Simulation summary

1. rutile-type zirconia(100) surface, 4.9 Å film: HSE06@PBE calculated E_gap 6.0 eV [experiment: ZrO2 (phase not stated): band gap = 5.8 eV (gate oxide)]
2. wurtzite boron nitride(11-20) surface, 5.1 Å film: DFT (PBEsol) calculated E_gap 3.8 eV [experiment: bulk BN (hexagonal, P63/mmc): band gap = 6.0 eV (direct)]
3. ordered BiBr1.5I1.5 in Cm, monoclinic: DFT (PBE) calculated E_gap 2.3 eV
4. ordered In0.75Al0.25As(010) surface in Cm, monoclinic, 10.5 Å film: revTPSS calculated E_gap 0.8 eV
5. TiH2, (111) film, about 8 Å thick: DFT (PBE) calculated E_gap 0.0 eV
6. MnFeNi in P3m1, (11-20) surface, 6.1 Å film: r2SCAN meta-GGA (remark: doubtful) calculated E_gap 0.0 eV
7. chromium (Cr), (111)-oriented film, about 7 Å thick, with Mo for the outermost Cr: HSE06 hybrid DFT calculated E_gap 0.0 eV
8. rutile GeO2 in P42/mnm, (100) surface, 11.1 Å film: r2SCAN meta-GGA calculated E_gap 2.8 eV [experiment: bulk GeO2 (rutile, P42/mnm): band gap = 4.68 eV]
9. tetragonal zinc diphosphide(001) surface, 4.6 Å film: GLLB-SC calculated E_gap 2.7 eV [experiment: bulk ZnP2 (P41212): band gap = 2.14 eV (300 K, indirect absorption edge)]
10. MoSeTe in P-3m1, trigonal: HSE06@PBE calculated E_gap 0.9 eV
11. AlBN2(010) surface in Cm, monoclinic, 4.0 Å film: DFT (PBEsol) calculated E_gap 1.1 eV
12. BiNbC2 in R3m, rhombohedral: PBE+D3(BJ) calculated E_gap 0.3 eV
13. Cu2As in P4/nmm, (001) surface, 17.8 Å film: DFT (PBEsol) calculated E_gap 0.0 eV
14. 3R-MoSSe in R3m, rhombohedral, 2D form, 1 layer: HSE06 hybrid DFT calculated E_gap 2.1 eV [experiment: MoSSe (P3m1): band gap = 1.96 eV (film, 1 layer, 13 K, scanning tunnelling spectroscopy)]
15. lithium titanium silicate (Li2TiSiO5) in P4/nmm, tetragonal: HSE06 hybrid DFT calculated E_gap 5.2 eV
16. TaVO5 in P1, triclinic: PBEsol0 calculated E_gap 3.9 eV